First-principles data

barium lead manganese oxide Ba3PbMn4O12 (P-3m1) by PET-OMat-S (machine-learned potential) (remark: not the ground state) → isotropic shear modulus μ (Hill approximation) 64.81 GPa, isotropic Young's modulus in the Voigt–Reuss–Hill (VRH) scheme 162.2 GPa, elastic stiffness c11 201.7 GPa, elastic stiffness c12 70.67 GPa, elastic stiffness c13 45.24 GPa, elastic stiffness c33 252.4 GPa
ε-FeSi by GGA-PBE → E_form -0.5 eV/atom [lab value: formation enthalpy -19 kcal/mol (298 K)]
BiSe (Fm-3m) by GFN1-xTB (tight binding) → mean atomic volume 26 Å3/atom [lab value: volume 26.87 Å³/atom (diffraction)]
Ag3Cu2NiAl2 (Amm2) by GGA-PBEsol → mean atomic volume 14 Å3/atom
Mg2AsCl (R3m), on the lattice of Mg2PCl by MACE-MPA-0 (machine-learned potential) → lowest optical phonon frequency at Γ (imaginary shown as negative) 29.93 cm⁻¹
niobium tungsten molybdenum sulfide NbWMo2S8 (Pmm2), -2% uniaxial strain along [100] by PBE+D3(BJ) (remark: doubtful) → density of states within about 0.4 eV of the Fermi energy 0.232 states/eV per atom
tantalum vanadium molybdenum oxide TaVMoO8 (Cm), +2% uniaxial strain along [001], other dimensions held by GGA-PBEsol → m_h* (harmonic average over directions) 2.373 m0, E_strained − E_unstrained 2.544 meV atom⁻¹, uniaxial normal stress (compression negative) 2.848 GPa
Au3Cu3Sn2 intermetallic (P-6m2) by revTPSS (remark: doubtful: it includes the strain energy of another functional's geometry) → E_form 0.0 eV/atom
hafnium nitride HfN (F-43m), at 5 GPa by GGA-PBE (remark: doubtful: it includes the strain energy of another functional's geometry) → enthalpy relative to the P63/mmc phase 317.2 meV atom⁻¹
ordered Mg0.5Zn0.5O (P-4m2), -0.5% biaxial strain in the (001) plane by rigid-ion Morse (force field) → lowest optical phonon frequency at Γ (imaginary shown as negative) 194.7 cm⁻¹
Mo2VS4Se2, free-standing 2D crystal by GGA-PBE → density of states within about 0.2 eV of the Fermi energy 0.511 states/eV per atom
indium nitride InN, -2.25% biaxial strain in the (10-10) plane, other dimensions held by PET-MAD-S 1.6+D3(BJ) (machine-learned potential) → lowest optical phonon frequency at Γ (imaginary shown as negative) 84.01 cm⁻¹
molybdenum manganese boride MoMnB2 (I4_1md) by MACE-MPA-0 (machine-learned potential) → elastic stiffness c44 186.5 GPa
GeZnSSe (P-6m2) by GLLB-SC → theoretical band-gap energy 1.2 eV
FeZnSSe (Cm), +0.8% biaxial strain in the (001) plane by vdW-DF-cx → maximum local spin moment 3.199 Bohr magnetons
copper selenide CuSe (P4_2/mmc) by GGA-PBEsol → elastic stiffness c44 -4.83 GPa